Calculated properties

Rh3Sn2 in #187; DFT-PBE; average volume per atom 18.3 Å^3/atom
Eu2C6HS in #160; DFT-r2SCAN; crystallographic density D_x 5.20 g/cm3; signed distance to the hull of all other phases (positive above) 25 meV atom⁻¹; E_coh per atom 6.15 eV per atom; electronic density of states at the Fermi level N(E_F) 0.19 per eV per atom
LuIrOSe2 in #164; DFT-HSE06; calculated direct band gap 1.85 eV
L21 ScPt2Sn; DFT-r2SCAN; crystallographic density D_x 12.98 g/cm3; signed distance to the hull of all other phases (positive above) 97 meV atom⁻¹; E_coh per atom 5.59 eV per atom; electronic density of states at the Fermi level N(E_F) 0.47 per eV per atom
Cd2Os2O7 in #227; DFT-HSE06; enthalpy of formation -1.06 eV per atom
CuCrTeSe in P3m1; r²SCAN+rVV10; enthalpy of formation -0.35 eV per atom
FeNiBeSi in P4/nmm; DFT-PBE; net spin moment 0.00 μB per atom
NbNiPt in #102, without spin polarization; DFT-r2SCAN; calculated E_g 0.00 eV
BiB3O6 in #5; r²SCAN+rVV10; bulk modulus B 55 GPa [measured: bulk modulus = 38 GPa (high-pressure powder XRD)]
Ba2BiF in #63; r²SCAN+rVV10; enthalpy of formation -2.34 eV per atom
Ca2EuPt3P3 in P-62m; PBE, from the elastic constants; compressional wave speed in the polycrystal 4.16 km/s; polycrystalline transverse sound velocity 2.12 km/s; elastic Debye temperature 256 K
LiOsO3 in #155; DFT-r2SCAN; calculated E_g 0.86 eV
ordered Sn0.5Ge0.5Se in #166; DFT-PBE; average volume per atom 25.2 Å^3/atom
Li2CaMgN2 in #11; DFT-r2SCAN; calculated direct band gap 2.39 eV
NaSrZn2Ge2 in #164; DFT-r2SCAN; maximum on-site magnetic moment 0.04 Bohr magnetons; μ_0M 0.02 T; absolute spin polarisation at the Fermi level 26 %; energy advantage of parallel spin alignment over the best alternative arrangement 0.0 meV per magnetic atom
LuSc3Mn4Si4 in #6; DFT-r2SCAN; net spin moment 0.00 μB per atom
K2BaMo2O8 in #166; DFT-HSE06; calculated E_g 5.98 eV
RbLiSe in #129; DFT-PBE; crystallographic density D_x 3.49 g/cm3; signed distance to the hull of all other phases (positive above) -24 meV atom⁻¹; E_coh per atom 2.86 eV per atom
RhSCl in #164; r²SCAN+rVV10; net spin moment 0.00 μB per atom
Rb2Li3GaO4 in #72; DFT-HSE06; calculated direct band gap 5.45 eV
ZrTc2Si in Pnma, no spin; DFT-r2SCAN; enthalpy of formation -0.59 eV per atom
Tl2TeCl6 in #225; DFT-PBE; enthalpy of formation -0.86 eV per atom
Rb2PdS6 in #84; DFT-HSE06; calculated direct band gap 2.32 eV
Li2CaGeO4 in #121; DFT-HSE06; calculated E_g 6.17 eV
Gd2OSe2 in #62; DFT-r2SCAN; net spin moment 0.00 μB per atom
Bi2O3 in P-421c; DFT-HSE06; calculated E_g 2.68 eV [measured: band gap = 2.58 eV (β, indirect)]
CePt5Al2 in #139; the Hubbard-I limit (on PBEsol, with multiplets scaled to measurement); f-ion oxidation state (Hubbard-I) 3; valence-band-to-f charge-transfer energy in the Hubbard-I approximation 4.6 eV
CsCu2IBr2 in #6; PBEsol, harmonic; lowest zone-centre optic phonon wavenumber calculated with PBEsol (negative when imaginary) 23 cm⁻¹; PBEsol wavenumber of the highest mode at q = 0 with no LO-TO correction 190 cm⁻¹; lowest cell-doubling zone-boundary phonon frequency from PBEsol (imaginary frequencies given as negative) -10 cm⁻¹; largest imaginary phonon frequency from PBEsol (shown as negative, 0 if none) -10 cm⁻¹; maximum lattice vibrational frequency at the PBEsol level 195 cm⁻¹
GdPd2O4 in #88; DFT-r2SCAN; calculated E_g 0.00 eV
CaY2Br6 in #12; rev-vdW-DF2; enthalpy of formation -1.78 eV per atom
CaMgIn in #189; DFT-PBE; crystallographic density D_x 3.57 g/cm3; signed distance to the hull of all other phases (positive above) -14 meV atom⁻¹; E_coh per atom 2.24 eV per atom; electronic density of states at the Fermi level N(E_F) 0.61 per eV per atom
RbVF3 in P63/mmc, transition: Néel; r²SCAN+U fit to orders; Curie-Weiss temperature from energy mapping -388 K; magnon bandwidth from energy mapping 53 meV; spin-wave velocity v_sw from exchange constants fitted to different magnetic orders 20.0 km/s [measured: RbVF3 (cubic perovskite, Pm-3m): Curie-Weiss temperature = -190 K (magnetic susceptibility)]